hungchaoite (MgB4O5(OH)4·7H2O): theory against experiment

Volume: calculated: r2SCAN+rVV10 8.17 Å³/atom | measured: 8.56 Å³/atom (diffraction)
Density: calculated: r2SCAN+rVV10 1.78 g/cm³ | measured: 1.7 g/cm³ (hungchaoite); 1.706 g/cm³ (hungchaoite); 1.705 g/cm³ (hungchaoite, X-ray density); 1.71 g/cm³ (hungchaoite)